First-principles data

La3SbN (Pm-3m) by DFT-r2SCAN → shear modulus 42 GPa, Young's modulus 108 GPa
orthorhombic ZnGeN2 (Pna21), carriers: holes by HSE06 with spin-orbit coupling where it matters, averaged at 300 K, over all directions → mean hole mass in HSE06 1.27 mₑ
magnesium palladium silicide (Mg3Pd20Si6) (I4/mmm), (001) facet by DFT-r2SCAN (remark: on the Pd side of (001), next to Pd) → barrier to splitting adsorbed H2 in r2SCAN 0.10 eV, energy of H2's fragments side by side in r2SCAN -0.71 eV, transition-state energy for splitting H2 in r2SCAN -0.08 eV
Sr23HgSi8O40 (P2) by DFT-r2SCAN → calculated band gap 2.99 eV
titanium tantalum nitride (TiTa3N4) (P-6m2) by DFT-r2SCAN → net magnetic moment 0.08 μB/atom
hexagonal magnesium diboride, (0001) facet by DFT-r2SCAN (remark: on (0001), C next to Mg, H to B and Mg) → barrier to splitting gaseous CH4 in r2SCAN 1.21 eV, energy of CH4's fragments side by side in r2SCAN -0.35 eV, transition-state energy for splitting CH4 in r2SCAN 1.21 eV
scandium gallium oxide (ScGaO3) (C2/m), (100) facet by DFT-r2SCAN → semilocal electron affinity 2.47 eV, semilocal ionisation energy 6.65 eV
Ce2W3O12 (C2/c) by DFT-HSE06 → volume 15.1 Å³/atom; vs expt.: volume = 14.71 Å³/atom (diffraction)
SiAs2O5 (Pbcm) by HSEsol → net magnetic moment 0.00 μB/atom
Hf3ZrO8 (P1), (11-1) surface by DFT-r2SCAN → surface energy 1.25 J/m2
orthorhombic perovskite NdRuO3 by DFT-r2SCAN (remark: 4f levels left out) → calculated least direct gap 0.30 eV
calcium bismuth oxide (CaBi2O6) (P4_2/mnm) by r²SCAN+rVV10 → calculated band gap 0.12 eV